DFT (PBEsol) predicts that Mo3TaW2 [No. 10] has a polycrystalline longitudinal elastic wave velocity v_l of 5.567 km/s, a transverse sound velocity v_t of the polycrystalline aggregate of 2.970 km/s and a Θ_D (elastic) of 393.8 K. PET-OMat-S (machine-learned potential) predicts that Ag2LaMg2 [No. 139] has a mean atomic volume of 24.3 A^3/atom. HSE06 hybrid DFT gives MoN [No. 194] (under uniaxial strain of +1.5% in the [0001] direction, other dimensions fixed) a calculated VBM–CBM gap of 0.00 eV. In experiments on unstrained MoN (P63mc), the band gap is 0 eV (a metal, no gap). DFT (PBEsol) predicts that BaMg2Sb2O8 [R-3] has a lowest ω_opt(Γ) (< 0 if imaginary) of 43.19 cm⁻¹, a direction-averaged optical dielectric constant of 3.731, a long-wavelength index of refraction (isotropic average) of 1.931 and a birefringence n_∥ − n_⊥ relative to the optic axis of -0.038.